Calculations on AlBi2O6Ti in P4/mmm, #123 (under 9 GPa pressure) with DFT-PBE yield a total DOS at the Fermi energy of 0.297 states/eV per atom.
In experiments on Ni0.5Pt0.5 (alloy, Fm-3m), the ordered moment is 0.28 μB (for Ni, magnetic diffuse neutron scattering). Calculations on NiPt in P-6m2, #187 with DFT-PBE yield a total DOS at the Fermi energy of 1.701 states/eV per atom, a spin polarization P close to the Fermi level of -75.87 % and a largest atomic spin magnetic moment of 0.811 μB.
With DFT (LDA), we obtain for HgMoTa2 in Fm-3m, #225 (remark: doubtful) a total DOS at the Fermi energy of 0.278 states/eV per atom.
With DFT-PBEsol, we obtain for NiS in Fm-3m, #225 a total DOS at the Fermi energy of 0.646 states/eV per atom and an average Fermi velocity of 6.993 10⁵ m/s.
Calculations on TlInAsBr in Fmmm (+2% biaxial strain in the (100) plane) with r²SCAN+rVV10 yield a total DOS at the Fermi energy of 0.114 states/eV per atom.
With DFT (LDA), we obtain for O6PbRu2Sn in P4/mmm, #123 (remark: doubtful: the cell isn't fully relaxed) a total DOS at the Fermi energy of 0.944 states/eV per atom, a spin polarization P close to the Fermi level of 3.33 % and a largest atomic spin magnetic moment of 0.376 μB.
With DFT (LDA), we obtain for RuSi2 in Fm-3m, #225 a total DOS at the Fermi energy of 0.852 states/eV per atom.
With DFT-r2SCAN, we obtain for Ir2Pb2Tl in P-3m1, #164 (+2.4% axial strain along [0001] at fixed cross-section) a total DOS at the Fermi energy of 0.315 states/eV per atom.
Calculations on AgCuGaInO4 in P3m1, #156 with PBE+rVV10L yield a total DOS at the Fermi energy of 0.052 states/eV per atom.
Calculations on CdCu3O4 in Pm, #6 with DFT-r2SCAN yield a total DOS at the Fermi energy of 0.534 states/eV per atom.
With DFT (LDA), we obtain for CoSb6Te2 in P-62m (at 3 GPa) a total DOS at the Fermi energy of 0.627 states/eV per atom.
Calculations on PbSZr in P4/nmm, #129 (-4.5% equibiaxial strain in (001)) with DFT-PBEsol yield a total DOS at the Fermi energy of 0.411 states/eV per atom, a strain energy of 72.30 meV/atom and an average in-plane normal stress (+ tensile, − compressive) of -13.39 GPa.
Calculations on AlNb2Ni in Pmm2, #25 (under 8 GPa pressure) with DFT-PBE yield a total DOS at the Fermi energy of 0.955 states/eV per atom and an average Fermi velocity of 2.481 10⁵ m/s.
With DFT-PBE, we obtain for ordered GaTe0.5S0.5 in R-3m, #166 a total DOS at the Fermi energy of 0.424 states/eV per atom and an average Fermi velocity of 9.526 10⁵ m/s.
With DFT-PBEsol, we obtain for Bi7Br3 in C2/m a total DOS at the Fermi energy of 0.497 states/eV per atom.
Calculations on Cu3CoNi2P3 in Amm2 (-0.5% biaxial strain in the (010) plane) with MS2 yield a total DOS at the Fermi energy of 0.511 states/eV per atom.